First-principles data

Task: estimate the DFT-PBE result for B2 AlRu.
Answer: DOS within ~0.2 eV of EF 0.829 states/eV per atom, G_Hill 107.9 GPa, Young's modulus (Voigt–Reuss–Hill average) 275.0 GPa, elastic stiffness constant C11 316.0 GPa, elastic stiffness constant C12 146.1 GPa and elastic stiffness constant C44 126.7 GPa
Experimentally, it has a shear modulus of 106 GPa (polycrystal, experimental column of Table 8) and a Young's modulus of 267 GPa.

Q: What does PBE+SOC give for TaHfN (P4/nmm)?
A: The DOS within ~0.2 eV of EF is 0.461 states/eV per atom.

Task: estimate the DFT (r2SCAN) result for Ag2Cu5Mn3 (P4/mmm).
Answer: DOS within ~0.2 eV of EF 0.402 states/eV per atom, spin polarization near the Fermi level -25.19 % and largest on-site spin moment 3.684 μB

Q: What does DFT-PBEsol give for Hf2N5NbW2 (Cm)?
A: The DOS within ~0.2 eV of EF is 0.299 states/eV per atom.

Q: What does DFT-PBEsol give for ReS2Se2Zr (P-6m2) (on the lattice of WReS2Se2)?
A: The DOS within ~0.2 eV of EF is 0.818 states/eV per atom.

Q: What does DFT-PBEsol give for Pb5Sb (R32)?
A: The DOS within ~0.2 eV of EF is 0.482 states/eV per atom.

Q: What does DFT (LDA) give for BiN4Sc2Ta (P-6m2)?
A: The DOS within ~0.2 eV of EF is 0.256 states/eV per atom.

Task: estimate the PBE+D3(BJ) result for AuLi3 (Fm-3m).
Answer: DOS within ~0.2 eV of EF 0.319 states/eV per atom and average Fermi velocity 7.299 10⁵ m/s

Q: What does DFT-PBEsol give for PbSi7 (R3m)?
A: The DOS within ~0.2 eV of EF is 0.147 states/eV per atom.

Task: estimate the DFT-PBE result for L10 NiPd (P4/mmm).
Answer: DOS within ~0.2 eV of EF 1.671 states/eV per atom, average Fermi velocity 2.715 10⁵ m/s, spin polarization near the Fermi level -76.99 % and largest on-site spin moment 0.774 μB

Task: estimate the rev-vdW-DF2 result for ordered WS1.5Se0.5 (P3m1).
Answer: DOS within ~0.2 eV of EF 0.323 states/eV per atom

Task: estimate the DFT-PBEsol result for Sb2V3 (R-3m).
Answer: DOS within ~0.2 eV of EF 0.867 states/eV per atom

Q: What does optB88-vdW give for BCaNSn (P4/nmm)?
A: The DOS within ~0.2 eV of EF is 0.243 states/eV per atom.

Q: What does DFT-PBE give for WMo (Cmme) (+1.5% biaxial strain in the (001) plane)?
A: The DOS within ~0.2 eV of EF is 0.548 states/eV per atom, the average Fermi velocity is 7.431 10⁵ m/s, the E_strain is 10.20 meV per atom and the ⟨σ∥⟩ (tension positive) is 6.546 GPa.

Q: What does DFT (r2SCAN) give for C15 Co2Ta (Fd-3m) (+3.6% uniaxial strain along [001])?
A: The DOS within ~0.2 eV of EF is 1.011 states/eV per atom, the spin polarization near the Fermi level is 13.63 % and the largest on-site spin moment is 1.736 μB.

Q: What does DFT-PBE give for CoGe4Ni3 (Pm) (-1% uniaxial strain along [001])?
A: The DOS within ~0.2 eV of EF is 0.340 states/eV per atom.